DFT results

Crystal  Symmetry  Case  Theory  Result  experiment
intermetallic PdSn4  #68  -  DFT (PBE)  unit-cell parameter a 6.540 Å; cell length b 11.67 Å; c 6.530 Å; D_calc 7.748 g/cc; mean NN distance 2.826 Å; smallest interatomic separation 2.826 Å  a = 6.441 Å (298 K, Bond X-ray diffractometry, on the paper's own axes)
LiCaP (lithium calcium phosphide)  #157  In_Li defect, 1 out of 9  r2SCAN meta-GGA  unit-cell parameter a 6.993 Å; c 4.182 Å; average of the 12 shortest interatomic distances from the doping site 3.106 Å; relative change in mean atomic volume 2.793 %  -
AgCrS2  R3m  -  DFT (PBEsol)  unit-cell parameter a 3.475 Å; c 20.00 Å  a = 3.499, c = 20.549 Å (trigonal layered R3m, ceramic, 300 K, powder XRD)
In2Ga2AlP5 (indium gallium aluminum phosphide)  #8  -  r2SCAN meta-GGA  unit-cell parameter a 6.898 Å; cell length b 3.983 Å; c 16.48 Å  -
Sb2S3  Pnma  -  PBE+D3(BJ)  unit-cell parameter a 11.16 Å; cell length b 3.840 Å; c 10.92 Å; D_calc 4.819 g/cc; mean NN distance 2.544 Å; average layer-to-layer distance 5.582 Å  a = 11.292, b = 3.828, c = 11.205 Å (128 K, diffraction, on the paper's own axes), density = 4.64 g/cm³ (288 to 298 K)
intermetallic InBi  #129  Ge_In defect, 25% Ge doping  DFT (PBEsol)  unit-cell parameter a 4.902 Å; c 4.739 Å; average of the 12 shortest interatomic distances from the doping site 3.436 Å; relative change in mean atomic volume -2.284 %  -
Ti2WMoTe8  P3m1  P substituting for Te (site 1 of 8), 1 in 24  rev-vdW-DF2  unit-cell parameter a 3.624 Å; c 27.71 Å; average of the 3 shortest interatomic distances from the doping site 2.426 Å; relative change in mean atomic volume 0.276 %  -
ZrTaB4  P6/mmm  W substituting for Zr, 1 in 4  DFT (PBEsol)  unit-cell parameter a 3.105 Å; c 6.711 Å; average of the 12 shortest interatomic distances from the doping site 2.475 Å; relative change in mean atomic volume -1.912 %  -
Mg6S2Se3Te  P3m1  Cl substituting for S (site 1 of 2), 1 in 6  DFT (PBEsol)  unit-cell parameter a 4.223 Å; c 20.54 Å; average of the 4 shortest interatomic distances from the doping site 2.676 Å; relative change in mean atomic volume 1.799 %  -
HfSiSe  P4/nmm  C substituting for Se, under -1% of biaxial strain in the (001) plane, 1 in 16  DFT (PBEsol)  unit-cell parameter a 3.552 Å; c 8.264 Å; average of the 4 shortest interatomic distances from the doping site 2.325 Å; relative change in mean atomic volume -0.618 %  -
cubic NbC  -  -  DFT (PBEsol)  unit-cell parameter a 4.450 Å  a = 4.469 Å
NiSi2 (nickel silicide)  #225  -  DFT (PBE)  unit-cell parameter a 5.444 Å  a = 5.41 Å (C1 (CaF2 type))
intermetallic TiWAl4  #119  Nb_Ti defect, 1 out of 4  DFT (PBE)  unit-cell parameter a 3.940 Å; c 24.12 Å; average of the 12 shortest interatomic distances from the doping site 2.847 Å; relative change in mean atomic volume 0.372 %  -
SiGe  #166  Al_Si defect, biaxially strained by -1% in the (0001) plane ({111} in cubic notation), 25% replaced by aluminum  DFT (PBEsol)  unit-cell parameter a 3.893 Å; c 19.83 Å; average of the 4 shortest interatomic distances from the doping site 2.482 Å; relative change in mean atomic volume 3.142 %  -
Hf2Ta2TiSe10  P3m1  -  PBE+D3(BJ)  unit-cell parameter a 3.558 Å; c 30.25 Å  -
Li3Ti2Ni2O8 (lithium titanium nickel oxide)  #12  Co_Ni defect (site 1 of 2), 1 out of 4  DFT-LDA  unit-cell parameter a 9.832 Å; cell length b 5.768 Å; c 5.780 Å; average of the 6 shortest interatomic distances from the doping site 1.889 Å; relative change in mean atomic volume -0.490 %  -